First-principles data

[WC] Ru₂Al₃ (space group I4/mmm), +0.75% uniaxial strain along [100] (remark: doubtful: the average over energy may be far from the value at the Fermi level itself, and can even change the other way): density of states N(E) averaged over approximately E_F ± 0.2 eV = 0.259 states/eV per atom
[PBEsol+U+SOC] MnGe₄Te₅ (space group I4) (remark: not the ground state): magnetic moment per atom = 0.50 μB/atom
[PBEsol+SOC] BaLaFe2O5 (space group P4/mmm): magnetic moment per atom = 0.79 μB/atom
[HSE06] V2CrMn (space group P4/mmm): bulk modulus B = 262 GPa
[HSE06] KV₂S₂O (space group P4/mmm), +1.6% biaxial strain in the (001) plane, other dimensions held: density of states N(E) averaged over approximately E_F ± 0.4 eV = 0.157 states/eV per atom, highest spin moment of any atom = 1.879 μB, total energy per atom referenced to zero strain = 7.240 meV/atom, mean in-plane normal stress in the tension-positive convention = 3.803 GPa
[HSE06] CsVN2 (space group Fd-3m), -1% uniaxial strain along [110]: theoretical bandgap = 1.26 eV
[r2SCAN] VPtAl (space group P6₃/mmc), on the lattice of MnPtAl: bulk modulus B = 163 GPa
[PET-OMat-S+D3(BJ) (machine-learned potential)] In₄Al₂P₃Sb₂As (space group R3), -0.75% biaxial strain in the (10-10) plane: total energy per atom referenced to zero strain = 0.962 meV/atom, mean in-plane normal stress in the tension-positive convention = -0.770 GPa
[HSE06] Al₈N₄AsP₃ (space group Cm), +0.75% uniaxial strain along [010]: maximum first-shell N–neighbour separation r_max = 2.036 angstrom, average transverse strain = -0.121 %
[HSE06] SnTe (stannous telluride) (space group Pnma), +3.6% shear strain between [010] and [001]: theoretical minimum vertical band gap = 0.959 eV [observed: unstrained SnTe (NaCl type, Fm-3m): band gap 0.3 eV]
[MACE-MPA-0 (machine-learned potential)] Pd₉NiAg₂ (space group P4/mmm): volume per atom = 15.5 Å3/atom
[PET-OMat-S (machine-learned potential)] Ti₃NbZn₈ (space group P3m1): volume per atom = 15.2 Å3/atom
[HSE06] Si₂CN₄ (space group Aea2), +0.5% uniaxial strain along [010]: maximum first-shell N–neighbour separation r_max = 1.730 angstrom, average transverse strain = -0.219 %
[LDA] rhombohedral diindium trioxide, -4.5% uniaxial strain along [1-100]: theoretical minimum vertical band gap = 1.087 eV [observed: unstrained In2O3 (cubic, Ia-3): band gap 2.8 eV]
[BEEF-vdW] Rb2NbBr6 (space group Fm-3m): ΔH_f = -1.51 eV atom⁻¹
[LDA] CoNi (space group P3̄m1): magnetic moment per atom = 1.11 μB/atom [observed: CoNi (alloy, Fm-3m): saturation moment per atom 1.235 μB (magnetic induction)]